How well do first-principles methods describe K3Au5In (Imma)?

Volume: calculated: r2SCAN 25.96 Å³/atom; r²SCAN+rVV10 25.35 Å³/atom; PBE 27.03 Å³/atom | expt.: 25.80 Å³/atom (293 K, diffraction)